First-principles data

formula  space group  method  volume [Å³/atom]  measured
rhombohedral FeSb3(PO4)6  R3  r2SCAN+U  13  -
Ba4NpHf3O12  Im-3m  r2SCAN+U  15  -
monoclinic Na2Cr2SnS6  C2/m  DFT (r2SCAN)  20  -
monoclinic Sc3Rh2Ge4  C2/m  DFT (r2SCAN)  18  -
tetragonal RhPd15Cu4  P4/mmm  DFT (r2SCAN)  14  -
orthorhombic Tl2GaCl3  Immm  r2SCAN+rVV10  30  -
trigonal RbBiNiCl6  P312  r2SCAN+U+rVV10  30  -
rhombohedral Pu2Rh3Al  R-3m  DFT (r2SCAN)  18  -
K2EuIO6  Fm-3m  DFT (r2SCAN)  14  -
hexagonal Ni6BP2  P-62m  DFT (r2SCAN)  10  -
orthorhombic Sm8CrTe13Cl  Cmc21  r2SCAN+rVV10  29  volume = 29.10 Å³/atom (153 K, diffraction)
monoclinic Ag3GeF9  C2/c  DFT (r2SCAN)  15  -